Calculated properties

crystal; space group; system; measured; theory; remark; volume [Å3/atom]
trigonal AuAgPdSn; P3m1; -; -; PBEsol; -; 20.3
hcp Pb; P63/mmc; -; volume = 29.31 Å³/atom (diffraction); MEAM (force field); -; 30.3
hexagonal TiNbAlC; P-6m2; -; -; PET-MAD-S 1.6 (machine-learned potential); -; 14.1
monoclinic SiGe3; Cm; -; -; GFN1-xTB (tight binding); -; 23.7
monoclinic WO3; P21/c; -0.8% uniaxial strain along [001]; unstrained WO3 (P21/c): volume = 13.24 Å³/atom (diffraction); PBE; doubtful: the cells may differ in a second way, such as a distortion that only some of them made, so their differences needn't come from the stated change; 14.3
orthorhombic SnGe3; Cmcm; -; -; PET-OMat-S (machine-learned potential); -; 27.0
monoclinic CdMnTe2; Cm; -; -; PBE; -; 33.9
monoclinic ScGa2Al2N5; Cm; -; -; PBE; -; 9.6
trigonal SrZn2Sb2; P-3m1; -; volume = 27.06 Å³/atom (diffraction); r2SCAN; -; 27.3
rhombohedral TaNbCN; R3m; +1.5% isotropic strain within the (11-20) plane; -; LDA; -; 10.9
cubic AgCu2Sn; Fm-3m; +1.5% isotropic strain within the (111) plane; -; PET-MAD-S 1.6 (machine-learned potential); -; 16.0
trigonal niobium hemicarbide; P-3m1; -; -; PW91; -; 14.2